DFT results

Q: What does PBEsol give for Pb2ZrGeO6 [Amm2] (remark: without LO-TO splitting)?
A: The top zone-centre optical mode is 738 1/cm.

Task: estimate the HSE06 result for InGa2AlAs4 [Cm] (-1.5% uniaxial strain along [001]).
Answer: computed minimum direct energy gap 1.528 eV

Q: What does HSE06@PBE give for a sheet of GeSn3O4?
A: The conduction band minimum below the vacuum level is 2.48 eV.

Task: estimate the PBE+D3(BJ) result for ZrTiCl8 [P2] (in the HfZrCl8 lattice).
Answer: nearest-neighbor distance averaged over all atoms 2.332 Å and average distance from the Ti site to its 6 nearest neighbors 2.385 Å

Task: estimate the GW (G0W0 from PBE) result for Ba2SrSO6 [Fm-3m].
Answer: computed band gap 5.71 eV

Q: What does LDA give for layered hexagonal MgMoN2?
A: The V/N is 9.5 A^3/atom.
Experiment gives it a volume of 9.68 Å³/atom (298 K, diffraction).

Task: estimate the PBE result for Ba2TiSnO6 [P4/mmm] ((001) biaxial strain, ε∥ = -3%, ε⊥ = 0) (remark: doubtful).
Answer: E(ε) − E(0) 31.79 meV atom⁻¹

Q: What does PBEsol give for IrPt3Si4 [Pm]?
A: The V/N is 14.7 A^3/atom.

Q: What does PBEsol give for Ga4NSb3 [P-4m2] (in the In4NSb3 lattice)?
A: The near-Fermi-level density of states (DOS, window half-width ≈ 0.2 eV) is 0.270 states/eV per atom.

Q: What does PET-OMAD-S (machine-learned potential) give for SnGeSi14 [P-42m] ([001] axis strained by +4.5%, remaining dimensions unchanged)?
A: The E(ε) − E(0) is 16.87 meV atom⁻¹ and the uniaxial stress (tension positive) is 5.593 GPa.

Q: What does PBEsol give for SnGeTe2 [R-3m] (biaxially strained by +2% in the (11-20) plane)?
A: The E(ε) − E(0) is 7.473 meV atom⁻¹ and the average of the two in-plane principal stresses (tension taken as positive) is 2.028 GPa.

Task: estimate the LDA result for Na2Bi2Te3Se [Imm2].
Answer: me* 0.09 m_0

Task: estimate the SevenNet-l3i5 (machine-learned potential) result for ScLaLuAlO6 [R3].
Answer: lowest zone-center optical phonon frequency (negative if imaginary) 113.0 1/cm

Q: What does MACE-MPA-0 (machine-learned potential) give for Cd4HgS2Te3 [Cm] (biaxially strained by +1% in the (100) plane)?
A: The E(ε) − E(0) is 1.176 meV atom⁻¹ and the average of the two in-plane principal stresses (tension taken as positive) is 0.583 GPa.

Q: What does PET-OMat-S+D3(BJ) (machine-learned potential) give for Ga2AsSb [P3m1] (in the Al2AsSb lattice)?
A: The bulk modulus is 57 GPa.

Q: What does PBE give for SnGe2SiO8 [C2]?
A: The formation energy from the elements is -1.69 eV atom⁻¹.

Task: estimate the PBEsol result for cobalt digermanide (CoGe2) [Cmce].
Answer: near-Fermi-level density of states (DOS, window half-width ≈ 0.4 eV) 0.404 states/eV per atom

Q: What does PBEsol give for CdNiTe2 [Cm]?
A: The V/N is 27.3 A^3/atom.

Q: What does rev-vdW-DF2 give for boron nitride (BN) [Fm-3m]?
A: The total-energy difference E − E_P63/mmc is 1742 meV atom⁻¹.

Task: estimate the PBE result for SnSiO4 [P-6m2] (remark: doubtful).
Answer: mh* (harmonic average over directions) 5.029 m_0

Task: estimate the GW (G0W0 from PBE) result for Mg4TiN4 [P-43m].
Answer: computed band gap 3.21 eV

Task: estimate the PET-MAD-S 1.6 (machine-learned potential) result for Ag4AsBr [R-3m].
Answer: formation energy from the elements 0.02 eV atom⁻¹

Task: estimate the rSCAN result for In4GaBSb6 [Cm] (remark: doubtful: it includes the strain energy of another functional's geometry).
Answer: formation energy from the elements -0.02 eV atom⁻¹

Q: What does r2SCAN give for CsCl-type TiPd?
A: The a is 3.160 Å, the density ρ is 8.121 g/cm³ and the nearest-neighbor distance averaged over all atoms is 2.736 Å.
In experiments on it, a = 3.18 Å (diffraction).

Task: estimate the r2SCAN result for CuIn2SnO6 [P-6m2] (biaxially strained by +0.5% in the (0001) plane).
Answer: strain along the (0001) plane normal -0.521 %

Q: What does GFN1-xTB (tight binding) give for In2AlP2As [P3m1]?
A: The bulk modulus is 64 GPa.

Task: estimate the vdW-DF-cx result for Li2ZnSnS4 [I-4].
Answer: mh* (harmonic average over directions) 0.555 m_0

Q: What does PBEsol give for a sheet of PdTa2S3Se3 (+2.4% uniaxial strain in its plane, at right angles to a shortest lattice vector)?
A: The near-Fermi-level density of states (DOS, window half-width ≈ 0.2 eV) is 0.132 states/eV per atom.

Q: What does PET-OMat-S (machine-learned potential) give for Ta3Si5 [Pmmm]?
A: The lowest zone-center optical phonon frequency (negative if imaginary) is -86.96 1/cm.

Task: estimate the LDA result for ruthenium monosilicide (RuSi) [P-6m2].
Answer: computed band gap 0.00 eV
Experiment gives RuSi (P213) a band gap of 0.31 eV (activated resistivity).

Task: estimate the PBE result for GeSi3O8 [P3].
Answer: V/N 16.7 A^3/atom

Q: What does r2SCAN+D4 give for calcite calcium carbonate (biaxially strained by +1.6% in the (0001) plane)?
A: The mh* (harmonic average over directions) is 2.743 m_0, the E(ε) − E(0) is 2.516 meV atom⁻¹ and the average of the two in-plane principal stresses (tension taken as positive) is 2.218 GPa.